Calculated properties

With PBE, we obtain for a (001)-oriented surface of tetragonal TaNb$_{2}$C$_{3}$ [I4/mmm] (13.5-Å-thick slab) a density of states within about 0.2 eV of the Fermi energy of 0.320 states/eV per atom. With PBEsol, we obtain for an isolated sheet of Al$_{5}$GaSe$_{6}$ (remark: doubtful) an electron affinity χ of 3.80 eV. Calculations on a neutral Si vacancy in monoclinic Ge$_{2}$SiN$_{4}$ [Cc] (28 atoms per supercell) with PBEsol yield a net μ$_{spin}$ per cell of 4.001 μ_B and a highest spin moment of any atom of 0.476 μ_B. With HSEsol, we obtain for the (010) surface of MgCdZn2O4 [Amm2] (8.0 Å film) a calculated VBM–CBM gap of 0.65 eV. With LDA, we obtain for a (010)-oriented surface of orthorhombic Cd$_{2}$HgSTe$_{2}$ [Imm2] (6.7-Å-thick slab) an electron affinity χ of 4.46 eV. Calculations on monoclinic Zn$_{4}$CdSSe$_{2}$Te$_{2}$ [Cm] with Stillinger-Weber (force field) yield an isotropic aggregate V$_{S}$ of 2.454 km/s and a Θ$_{D}$ (elastic) of 278.0 K. Calculations on a (11$\bar{2}$0)-oriented surface of rhombohedral EuSrAsI [R3m] (4.5-Å-thick slab) with PBEsol yield a surface energy σ of 0.61 J/m^2. In experiments on WMoS2Se2 (alloy, P63/mmc), the optical gap is 1.74 eV (nanostructure, UV-Vis absorbance). With PBE+D3(BJ), we obtain for WMoS2Se2 [Pm] a calculated min. direct gap of 1.403 eV.